DFT results

Within DFT (r2SCAN), Cu2MgIn2Se5 [Cm] is found to have a lowest optical phonon frequency at Γ (imaginary shown as negative) of 38.74 cm^-1.
Within DFT (PBEsol), 2H delafossite AgAlO₂ (uniaxial strain ε = +0.75% along [11̄00]) is found to have a calculated bandgap of 1.5 eV. Experimentally, unstrained AgAlO2 (Pna21) has a band gap of 2.8 eV (powder).
Within hybrid DFT (HSE06), W3Ta4Mo5 [Imm2] is found to have a calculated bandgap of 0.0 eV.
Ti4Pt4SnSi3 [P-43m] was studied in PET-OMAD-S (machine-learned potential), where its G_H equals 66.67 GPa, its Hill-averaged Young's modulus equals 176.0 GPa, its ω_max(Γ) of the simulation cell equals 359.6 cm^-1, its ΔE_mix vs. F4̄3m TiPtSn and F4̄3m TiPtSi equals 16.95 meV/atom, its Poisson's ratio (Hill) equals 0.320 and its longitudinal sound speed in the polycrystalline material equals 5.179 km s⁻¹.
Co₃N [P6₃22] (uniaxial strain ε = +1.5% along [0001]) was studied in DFT (r2SCAN), where its mean atomic volume equals 10 A^3/atom.
Cd₄SSeTe₂ [Cm] was studied in DFT (r2SCAN), where its electron band mass equals 0.10 mₑ.
MgCdZn2O4 [Cmmm] was studied in DFT (PBEsol), where its electron band mass equals 0.18 mₑ.
Within DFT (PBEsol), Y₂In₂AlN₅ [R3̄m] is found to have a directional harmonic mean hole mass ⟨1/m_h*⟩⁻¹ of 0.620 mₑ, a G_H of 89.89 GPa, a Hill-averaged Young's modulus of 231.8 GPa, a C11 of 321.6 GPa and a C12 of 133.6 GPa.